Calculated properties

Crystal & Symmetry & Case & Theory & Remark & Result & experiment \\
\hline
monoclinic thulium(III) carbodiimide & - & - & HSE06 hybrid DFT & 4f levels left out & calculated energy band gap 3.6 eV & - \\
monoclinic sodium metathioantimonite & - & - & HSE06 hybrid DFT & - & calculated smallest valence-to-conduction band separation at the same k-point 1.59 eV; calculated E$_{g}$ (with SOC) 1.51 eV & band gap 1.73 eV (monoclinic, powder, 300 K, UV-Vis diffuse reflectance); NaSbS2 (alloy, Fm-3m): smallest direct gap 2.0 eV (film, optical absorption) \\
Ge$_{4}$Ti$_{3}$Zr$_{2}$(121) slab & Pnma & - & r2SCAN meta-GGA & - & work function 4.3 eV & - \\
AsK & P2$_{1}$2$_{1}$2$_{1}$ & - & r2SCAN meta-GGA & - & cell volume per atom 31 Å³ per atom & volume 31.13 Å³/atom (293 K, diffraction) \\
Ge$_{3}$SiTi$_{2}$ & C222$_{1}$ & dilute limit of Cr doping & DFT (PBEsol) & - & solution energy of Cr on the Ti site -0.05 eV; heat of solution of chromium on the titanium sublattice at the solubility limit 0.95 eV; Cr_Ti defect relaxation volume ΔV$_{rel}$ -6.3 Å³ & - \\
As2Se6S & C2/m & (40-1) surface & r2SCAN+D4 & - & surface energy per unit area 0.3 J/m² & - \\
ScAlGe & Cmcm & (130) surface & r2SCAN meta-GGA & - & surface energy per unit area 0.9 J/m² & - \\
AgAl$_{24}$Ti$_{7}$ & P4/mmm & - & r2SCAN, harmonic & - & r2SCAN frequency of the lowest optical mode at Γ (negative values denote imaginary frequencies) 67 cm^-1; max. phonon frequency at q = 0 (r2SCAN, without NAC) 378 cm^-1; softest cell-doubling zone-boundary phonon in r2SCAN (imaginary frequencies given as negative) 60 cm^-1; r2SCAN most negative phonon frequency (0 if no imaginary modes) 0 cm^-1; maximum phonon wavenumber at the r2SCAN level 383 cm^-1; ⟨ω$_{ph}$⟩ (r2SCAN) 255 cm^-1 & - \\
SiTa$_{2}$V$_{3}$ & P6$_{3}$/mmc & - & r2SCAN meta-GGA & - & surface energy γ of the lowest-energy face in its most stable termination 2.40 J/m²; WF of the most easily formed facet in its most stable termination 4.74 eV & - \\
Bi$_{2}$Pb$_{3}$Se$_{6}$ & R$\bar{3}$m & - & vdW-DF-cx & - & magnetic moment 0.0 μB per atom & - \\
antifluorite dirubidium telluride & Fm$\bar{3}$m & - & r2SCAN meta-GGA & - & G 5 GPa; Young's modulus E 14 GPa & - \\
Er$_{4}$O$_{4}$S$_{3}$ & Amm2 & - & r2SCAN meta-GGA & no self-trapped carrier was found & self-trapping energy E$_{ST}$ of a hole 0.00 eV & - \\
PtSr$_{2}$Te & Fm$\bar{3}$m & - & r2SCAN meta-GGA & - & calculated density 7.13 g/cm^3; decomposition energy (negative if stable) 268 meV atom⁻¹; cohesive energy 4.08 eV per atom & - \\
MgHgZn2S4 & I-42m & - & r2SCAN+rVV10 & - & formation enthalpy -0.9 eV per atom & - \\
CsHg5Cl11 & C2/m & (010) surface & the study of adsorption in HSE06+D4 (starting from r2SCAN+rVV10's structures) & - & ΔE$_{ads}$(CO) at the HSE06-D4 level -0.19 eV & - \\
CsK4Bi4 & C2/m & - & r2SCAN+rVV10 & - & formation enthalpy -0.5 eV per atom & - \\